Calculated properties

| formula | space group | system | functional | calculated smallest direct gap [eV] | expt. |
|---|---|---|---|---|---|
| potassium metatantalate | Pm-3m, no. 221 | -2.4% biaxial strain in the (001) plane | GW (G0W0 from PBE) | 4.179 | unstrained KTaO3 (Pm-3m): smallest direct gap 4.35 eV (single crystal, spectroscopic ellipsometry) |
| HgK2O2 | I4/mmm, no. 139 | - | PBEsol | 2.333 | - |
| wurtzite CdSe | P63mc | - | HSE06 | 1.309 | band gap 1.74 eV (300 K) |
| marcasite-type iron diselenide | Pnnm, no. 58 | +2% uniaxial strain along [001], other dimensions held | HSEsol | 2.085 | - |
| BInN2 | P-4m2, no. 115 | - | HSE06@PBE | 1.961 | - |
| As2BGa | R3m, no. 160 | +3% uniaxial strain along [0001], other dimensions held | r2SCAN | 0.540 | - |
| BGaP2 | P3m1, no. 156 | - | PBE | 1.035 | - |
| zinc monoselenide | - | -2.4% biaxial strain in the (001) plane, other dimensions held | HSE06@PBE | 2.599 | unstrained ZnSe (F-43m): band gap 2.7 eV (bulk) |
| antifluorite Li2Se | Fm-3m | +2% uniaxial strain along [111], other dimensions held | HSE06@PBE | 4.274 | - |
| Al3As2P | P3m1, no. 156 | - | GW (G0W0 from LDA) | 2.551 | - |
| LiYS2 | R-3m | on the lattice of LiYSe2 | HSE06@PBE | 4.256 | - |
| indium monophosphide | - | -1% uniaxial strain along [111] | PBE | 0.645 | unstrained InP (F-43m): band gap 1.34 eV (298 K) |
| lanthanum sulfobromide | P4/nmm, no. 129 | - | PBEsol | 0.890 | - |
| rock-salt barium monoselenide | - | -1.5% biaxial strain in the (001) plane | PBE0@PBE | 3.585 | unstrained BaSe (NaCl structure, Fm-3m): smallest direct gap 3.66 eV (2 K, at X) |
| matlockite-type BrFSr | P4/nmm, no. 129 | - | HSE06@PBE | 6.402 | - |
| As2B3Bi | P3m1, no. 156 | on the lattice of B3As2Sb | HSE06 | 1.591 | - |